First-principles data

monoclinic NiP2 (C2/c) was studied in SCAN (remark: doubtful: it includes the strain energy of another functional's geometry), where its total energy with respect to the pyrite-type structure equals 16.46 meV atom⁻¹. Within PBEsol, Zn2Li3NaGe2Se8 (P1, no. 1) (remark: doubtful) is found to have an electron effective mass of 0.29 m_0. Na2HOCl (P4mm, no. 99) was studied in GW (G₀W₀@HSE06), where its calculated minimum vertical band gap equals 7.739 eV. Within r2SCAN, Ir2LaB2N (I4/mmm, no. 139) (-0.8% [001] uniaxial strain) (remark: without LO-TO splitting) is found to have an ω_max(Γ) of 1097 cm^-1. Within r2SCAN, MgLaLuSiO6 (R3) is found to have a formation energy per atom of -3.38 eV per atom. ScZn2Ge (P4/mmm) was studied in SCAN+rVV10, where its density of states N(E) averaged over approximately E_F ± 0.2 eV equals 0.254 states/eV per atom and its mean magnitude of the group velocity on the Fermi surface equals 9.198 10⁵ m/s. In experiments on Au (Fm-3m), the volume is 16.96 Å³/atom (diffraction). Au (Fm-3m, no. 225) was studied in N12, where its mean atomic volume equals 17.4 Å^3/atom. Within MS2, GaAlCaSe4 (Ama2, no. 40) is found to have a calculated band gap E_g of 2.75 eV. Within r2SCAN+D3(BJ)-ATM, Pt3CaB (P4mm, no. 99) is found to have a mean atomic volume of 15.6 Å^3/atom. When GeO2 (P42/mnm) at ambient pressure is measured, the volume is 9.21 Å³/atom (diffraction). CaCl2-type GeO2 (Pnnm, no. 58) (at 4.5 GPa) was studied in AM05, where its mean atomic volume equals 9.2 Å^3/atom. Ti2WGe2Si4 (C222) was studied in PET-MAD-S 1.6 (machine-learned potential), where its bulk modulus K equals 146 GPa. Within SCAN, InAlSe3 (C2/m) (remark: doubtful: it includes the strain energy of another functional's geometry) is found to have a formation energy per atom of -0.73 eV per atom. LaPd2Pt2Ag (Imm2) was studied in r2SCAN, where its lowest Γ-point phonon frequency excluding acoustic modes (imaginary reported as negative) equals 61.97 cm^-1. Within HSE06, CuV2ZrN (P4/mmm, no. 123) is found to have a lowest Γ-point phonon frequency excluding acoustic modes (imaginary reported as negative) of 94.05 cm^-1. When unstrained Al2Ti (Cmmm) is measured, the volume is 16.09 Å³/atom (diffraction). Al2Ti (Cmmm, no. 65) (under biaxial strain of -2% in the (100) plane) was studied in r2SCAN+D3(BJ)-ATM, where its mean atomic volume equals 15.1 Å^3/atom. Within SCAN+rVV10, CoLuC2 (Amm2, no. 38) (shear strain of +0.75% between the [001] and [010] directions) is found to have a density of states N(E) averaged over approximately E_F ± 0.2 eV of 0.348 states/eV per atom, an E_strain of 0.291 meV atom⁻¹ and a shear stress of 1.122 GPa.